First-principles data

YInGa2N4 in Cm; HSE06@PBE; calculated lowest direct bandgap 1.708 eV
Cu2ZnSiS4 in Pmn21; GLLB-SC; calculated lowest direct bandgap 2.972 eV; vs measured: smallest direct gap 3.32 eV (wurtz-stannite, 300 K)
33R-SiC in R3m; optB86b-vdW; calculated lowest direct bandgap 3.140 eV; vs measured: SiC (cubic, F-43m): smallest direct gap 6.0 eV (300 K)
InGaS3 in R3c; RPBE; calculated lowest direct bandgap 0.412 eV; vs measured: InGaS3 (P61): band gap 2.73 eV (imaging spectroscopic ellipsometry)
wurtzite AlN in P63mc; HSE06; calculated lowest direct bandgap 5.598 eV; vs measured: band gap 6.2 eV (wurtzite, 300 K, direct)
RbKS3 in Cmc21, uniaxially strained by +1.5% along [001]; HSE06@PBE; calculated lowest direct bandgap 2.438 eV
zinc metasilicate in Ibam, input symmetry Ibam, SG 72; HSE06@PBE; calculated lowest direct bandgap 5.595 eV
ZrSnO4 in C2; PBEsol; calculated lowest direct bandgap 2.785 eV
LiAgH2 in R-3m; HSE06@PBE; calculated lowest direct bandgap 1.043 eV
WMoSe2Te2 in P3m1, -2.4% uniaxial strain along [1-100], other dimensions held; GW (G₀W₀@PBE) (remark: doubtful); calculated lowest direct bandgap 1.694 eV
ScPb2NbO6 in Amm2, ε_biax = -2% in the (100) plane; PBE; calculated lowest direct bandgap 2.819 eV; vs measured: unstrained ScPb2NbO6 (alloy, Pm-3m): band gap 3.2 eV (optical absorption edge)
GeSi2N4 in Pm; r2SCAN; calculated lowest direct bandgap 4.348 eV